DFT results

Within r2SCAN+U, Cu$_{2}$Nd$_{2}$O$_{5}$ [Pbam] is found to have a modulus of rigidity of 53.2 GPa and an E of 141 GPa.

Within DFT-r2SCAN, W$_{2}$AlLiN$_{4}$ [Pnnm] is found to have a calculated density of 10.49 g/cc, a ΔE vs. competing phases of -59 meV per atom and an energy of cohesion of 6.07 eV per atom.

ZnSe2O5 [Pbcn] was studied in r2SCAN+D4, where its formation energy from the elements equals -1.1 eV per atom. As measured, it has a formation enthalpy of -888.3 kJ/mol, or -1.151 eV/atom (298 K, approximate, derived from dissolution enthalpy, acid solution calorimetry).

SnMg$_{2}$S$_{2}$Cl$_{4}$ [P$\bar{3}$m1] was studied in r2SCAN+rVV10 with independent particles and HSE06's gap, where absorption reaches 1 per μm (remark: by direct transitions alone, 0.63 eV above the indirect gap), where its absorption onset (α = 1 μm⁻¹) equals 3.12 eV.

Ca$_{2}$Sr$_{2}$Li$_{2}$Ge$_{2}$Te$_{4}$Se$_{3}$ [R$\bar{3}$m] was studied in r2SCAN+rVV10, where its mean atomic volume equals 28 Å³/atom.

Within anisotropic Eliashberg theory in r2SCAN, Ni$_{2}$Er$_{2}$Si$_{3}$ [Cmcm] is found to have a superconducting transition temperature from anisotropic Eliashberg theory with the r2SCAN functional of 0.2 K.

Zn$_{7}$Ag$_{11}$Pd$_{2}$ [P4/mmm] was studied in DFT-PBEsol, where its calculated density equals 10.03 g/cc and its electronic DOS g(E$_{F}$) equals 0.33 per eV per atom.

Within r2SCAN+rVV10, AgAlAsO$_{4}$F(010) surface [Pnna] is found to have a surface energy per unit area of 1.0 J m⁻².

Within DFT-PBEsol, Sc$_{7}$As$_{4}$Te$_{3}$ [R$\bar{3}$m] is found to have a bulk modulus B$_{0}$ of 83 GPa.

W$_{2}$Si$_{3}$As$_{3}$SeS$_{3}$ [P$\bar{6}$] was studied in r2SCAN+D4, where its magnetic moment equals 0.0 μB per atom.

Within r2SCAN+rVV10 with independent particles and HSE06's gap, where absorption reaches 1 per μm, Mo$_{5}$Si$_{3}$Te$_{3}$Se$_{7}$S$_{6}$ [Pm] (gap: HSE06, wavelength: 589, thickness: 500) is found to have an absorption onset (α = 1 μm⁻¹) of 1.78 eV.

Within DFT-r2SCAN, AgAl3 [Pm-3m] is found to have a mean atomic volume of 16 Å³/atom.

SnRh$_{3}$Ge$_{2}$ [P$\bar{6}$2m] (nonmagnetic calculation) was studied in DFT-r2SCAN, where its mean atomic volume equals 17 Å³/atom.

Ba3CaAlO4(AsO4) [Pc] was studied in DFT-r2SCAN, where its mean atomic volume equals 16 Å³/atom.

willemite-II trisilicon tetranitride was studied in r2SCAN+rVV10, where its formation energy from the elements equals -1.2 eV per atom. As measured, Si3N4 (P63) has a formation enthalpy of -828 kJ/mol (powder, 298.15 K, fluorine combustion calorimetry).

Within DFT-r2SCAN, lanthanum molybdenum sulfide [R$\bar{3}$] is found to have a bulk modulus B$_{0}$ of 89 GPa.

Within DFT-r2SCAN, VTi$_{2}$Mg$_{6}$O$_{5}$N$_{4}$ [P2/c] is found to have a highest magnetic moment on any atom of 1.37 Bohr magnetons, a net magnetization of 0.00 T and a ferromagnetic stabilization energy relative to the lowest competing magnetic order of -231 meV per magnetic atom.

Within r2SCAN+rVV10, AlSiS [R$\bar{3}$m] is found to have a mean atomic volume of 21 Å³/atom.

Ta$_{2}$Sc$_{2}$Ca$_{3}$BaO$_{12}$ [Pn$\bar{3}$] was studied in r2SCAN, of the electrons alone, at long wavelengths, where its refractive index anisotropy (Δn) equals 0.000 and its n equals 2.093.

AlGa$_{2}$P$_{3}$ [P6$_{3}$mc] (carriers: holes) was studied in a model fitted to full electron-phonon transport (PBEsol, on bands fitted to HSE06's, with spin-orbit coupling), where its optimal orientation-averaged p-type S²σ from a model fitted to full e-ph matrix elements equals 16 μW/(cm K²).

Rh2SiP2Te [P21] was studied in HSEsol, where its formation energy from the elements equals -0.7 eV per atom.

Within r2SCANh, Ti$_{2}$BiNaO$_{2}$F$_{8}$ [C2] (remark: without LO-TO splitting) is found to have a maximum zone-center phonon frequency (no LO-TO splitting) of 832 cm^-1.

Within r2SCAN+rVV10, phosphorus(III) oxide [P2$_{1}$/c] is found to have a mean atomic volume of 14 Å³/atom. Experiment gives P2O3 (P21/m) a volume of 16.60 Å³/atom (diffraction).

ordered Hf$_{0.75}$Ti$_{0.25}$O$_{2}$ [I$\bar{4}$2m] was studied in r2SCAN, of the electrons alone, at long wavelengths, where its refractive index anisotropy (Δn) equals 0.130 and its n equals 2.235.

Al$_{2}$BeSe$_{4}$ [Fd$\bar{3}$m] was studied in DFT-PBEsol, where its magnetic moment equals 0.0 μB per atom.

Within DFT-r2SCAN, Zn$_{6}$Nd$_{2}$Ge$_{3}$ [P$\bar{6}$2m] is found to have a formation energy from the elements of -0.5 eV per atom.

Cu$_{3}$AsS$_{3}$ [P2$_{1}$3] was studied in DFT-r2SCAN, where its calculated band gap E$_{g}$ equals 1.4 eV. When Cu3AsS3 (I-43m) is measured, the band gap is 1.0 eV (approximate).

Heusler SnNi$_{2}$Li(110) surface (nonmagnetic calculation) was studied in DFT-r2SCAN, where its E$_{vac}$ − E$_{F}$ equals 4.2 eV.

strontium tungsten oxide [P2$_{1}$/c] (temperature: 300) was studied in DFT-r2SCAN, where its largest principal value of the r2SCAN BTE lattice thermal conductivity tensor at 300 K equals 0.94 W/(m K), its isotropic average of the lattice thermal conductivity tensor at 300 K without isotopic disorder (phonon Boltzmann equation, r2SCAN meta-GGA) equals 0.86 W/(m K), its Γ$_{4ph}$/Γ$_{total}$ of heat-carrying phonons at 300 K (r2SCAN, BTE) equals 30.8 %, its phonon mean-free-path at a normalised accumulated thermal conductivity of 0.5 at 300 K (Peierls–Boltzmann equation, r²SCAN) equals 1.4 nm, its r2SCAN phonon thermal conductivity in the a direction at 300 K from Boltzmann transport theory equals 0.87 W/(m K) and its BTE-calculated b-direction phonon thermal conductivity κ$_{ph}$ at 300 K in r2SCAN equals 0.80 W/(m K). In the lab, SrWO4 (I41/a) shows a thermal conductivity of 3.133 W/(m K) (in the basal plane, 303.15 K, laser flash diffusivity with DSC specific heat).

Within r2SCAN+rVV10, Zn$_{2}$Ge$_{3}$Te$_{5}$ [R3m] is found to have a mean atomic volume of 28 Å³/atom.

Within r2SCAN+U, Mn2HF3 [C2/m] is found to have a formation energy from the elements of -2.2 eV per atom.

ReV$_{5}$H$_{3}$ [Cm] was studied in DFT-r2SCAN, where its modulus of rigidity equals 88 GPa and its E equals 233 GPa.